Calculated properties

Compound	Symmetry	System	Theory	Remark	Result	experimental value
trigonal lithium hexafluoromanganate(IV)	P-31c	opposite spins on successive (0001) layers	PBE+U	-	maximum atom-resolved spin moment 2.956 μ_B	-
monoclinic Ni$_3$PtSi$_4$	Pm	uniaxial strain ∥ [001]: +2.4%	r2SCAN meta-GGA	-	maximum distance from Si to its first-shell neighbors 2.747 angstrom; mean lateral strain ε$_{lat}$ -0.743 %	-
rhombohedral CuBiF$_4$	R-3m	at p = 5 GPa	GGA-PBE	doubtful	hole conductivity effective mass (directional harmonic mean) 6.012 mₑ	-
tetragonal Li$_2$SrTaNbO$_7$	I4mm	uniaxial strain ∥ [001]: -3%	HSE06@PBE	-	theoretical direct gap E$_g$,dir 3.971 eV	-
trigonal calcium nitride fluoride	P-3m1	-	r2SCAN meta-GGA	-	average volume per atom 15.7 A^3/atom	-
monoclinic Li$_3$SbNi$_2$O$_6$	C2/m	67% unlike-species pairs, C2/m ordering	GGA-PBE	-	maximum atom-resolved spin moment 1.541 μ_B	Li3SbNi2O6 (C2/m): ordered moment 1.62 μB (for Ni, at a low temperature, by neutron diffraction, on a powder)
cubic PdCo$_3$	Pm-3m	at the lattice parameters of PdCu$_3$	WC	-	average DOS within approximately ±0.2 eV of the Fermi level 1.163 states/eV per atom; mean Fermi speed 3.109 10⁵ m/s; spin polarisation of the electronic states near the Fermi level -73.84 %; maximum atom-resolved spin moment 1.817 μ_B	-
orthorhombic ordered VSe$_{0.5}$S$_{0.5}$	Pmmn	-0.8% isotropic strain within the (010) plane	PET-OMAD-S (machine-learned potential)	-	strain energy 1.189 meV per atom; average of the two in-plane principal stresses (tension taken as positive) -1.726 GPa	-
tetragonal CsSnClIBr	P4/mmm	uniaxial strain ∥ [100]: +1.2%	GGA-PBE	-	average volume per atom 42.8 A^3/atom	-
18H-silicon carbide	-	+2% isotropic strain within the (11-20) plane	GGA-PBEsol	-	length of lattice vector a 3.122 angstrom; c 46.27 angstrom; volumetric mass density 3.110 g/cm^3; ⟨d$_{NN}$⟩ 1.898 angstrom; shortest center-to-vertex distance in the Si coordination polyhedron 1.898 angstrom; maximum distance from Si to its first-shell neighbors 1.928 angstrom	unstrained SiC (phase not stated): density 3.18 g/cm³ (fibre); unstrained SiC (α, 19-layer, P3m1): a = 3.073, c = 47.75 Å
TaNb3N4	P3m1	-	PW91	doubtful: it includes the strain energy of another functional's geometry	heat of formation -1.19 eV atom⁻¹	-
monoclinic ordered Sn$_{0.1}$Si$_{0.4}$Ge$_{0.5}$	Cm	+2.4% strain along [001], no Poisson relaxation	GGA-PBEsol	doubtful: the gap is so narrow that the bands may be inverted	average electron effective mass 0.13 mₑ	-